Calculations on anti-ThCr2Si2-type Gd2BiO2 (+0.5% uniaxial strain along [001]) with MACE-MPA-0 (machine-learned potential) yield a volume of 21 Å³/atom.
With MS-B86bl, we obtain for iridium in No. 139 a volume of 14 Å³/atom. As measured, Ir (Fm-3m) has a volume of 14.15 Å³/atom (diffraction).
Calculations on Pb4 Sr1 Y1 in No. 119 with DFT-PBEsol yield a volume of 32 Å³/atom.
With DFT-HSE06, we obtain for L12 PtPd3 a volume of 15 Å³/atom.
Calculations on As1 B4 P2 Sb1 in No. 115 with MS0 yield a volume of 14 Å³/atom.
Calculations on Ag1 Hf2 Mo1 in No. 123 with DFT (LDA) yield a volume of 18 Å³/atom.
With MACE-MPA-0 (machine-learned potential), we obtain for Hf1 Sc3 Zn4 in No. 123 a volume of 18 Å³/atom.
With r2SCAN+rVV10, we obtain for VRuF6 in R-3 a volume of 12 Å³/atom.
Calculations on YAu2Ga2 in I4/mmm with DFT-PBEsol yield a volume of 19 Å³/atom.
With HISS+SOC, we obtain for Mo2 Nb1 in No. 63 (at 4 GPa) a volume of 16 Å³/atom.
Calculations on Ag1 Sb1 Sn1 in No. 216 (+0.75% uniaxial strain along [001]) with DFT (LDA) yield a volume of 25 Å³/atom.
Calculations on Al1 Ga1 N4 Sc2 in No. 82 (+2.4% biaxial strain in the (001) plane) with MACE-MPA-0 (machine-learned potential) yield a volume of 13 Å³/atom.
With SG4, we obtain for Pb1 Sn1 Te2 in No. 123 a volume of 32 Å³/atom.
Calculations on alpha-oxygen (O) with DFT (LDA) yield a volume of 15 Å³/atom.
With AM05, we obtain for O6 Sr2 Ta1 Tl1 in No. 225 a volume of 14 Å³/atom.
With MS-PBEl, we obtain for Au1 Ba2 P2 Pd1 in No. 187 a volume of 25 Å³/atom.
With DFT-PBEsol, we obtain for Cd2 Te5 Zn3 in No. 119 a volume of 30 Å³/atom.
With PET-OMat-S (machine-learned potential), we obtain for Mn2InSn in P4/mmm (remark: not the ground state) a volume of 18 Å³/atom.
With PET-OMAD-S+D3(BJ) (machine-learned potential), we obtain for Mo1 O4 S4 W3 in No. 6 a volume of 14 Å³/atom.
With CHGNet 0.3.0 (machine-learned potential), we obtain for Al2 As1 In2 N2 P1 in No. 1 a volume of 18 Å³/atom.
Calculations on rutile plumbic oxide with DFT-r2SCAN yield a volume of 14 Å³/atom. Experimentally, it has a volume of 13.87 Å³/atom (diffraction).
Calculations on Hf2AgGa in Fm-3m with rMS-RPBEl yield a volume of 19 Å³/atom.
Calculations on N3 Ta2 V1 in No. 46 with DFT-PBEsol yield a volume of 10 Å³/atom.
Calculations on Al1 Ba1 Pd1 Zn1 in No. 160 with PET-OMat-S (machine-learned potential) yield a volume of 25 Å³/atom.
With r2SCAN+D3(BJ), we obtain for Ag1 C1 N1 O1 in No. 11 a volume of 14 Å³/atom. In experiments on it, the volume is 14.89 Å³/atom (diffraction).
With DFT-HSE06, we obtain for Ga1 H6 Y1 in No. 166 (+1% biaxial strain in the (0001) plane) a volume of 9 Å³/atom.
With HISS, we obtain for MoPt2 in Immm a volume of 15 Å³/atom. Measurements on it find a volume of 14.77 Å³/atom (diffraction).
Calculations on orthorhombic caesium lead bromide in No. 62 with DFT-PBEsol yield a volume of 37 Å³/atom. Experimentally, CsPbBr3 (Pnma) has a volume of 39.66 Å³/atom (293 K, diffraction).
With OFR2, we obtain for Ge1 Pd1 Si1 in No. 107 a volume of 16 Å³/atom.
Calculations on Al4 Bi1 N1 P2 in No. 115 with DFT-PBEsol yield a volume of 19 Å³/atom.
With DFT-r2SCAN, we obtain for Ir1 Rh7 in No. 225 a volume of 14 Å³/atom.
Calculations on Ge1 Os1 Zr1 in No. 189 with DFT-r2SCAN yield a volume of 17 Å³/atom.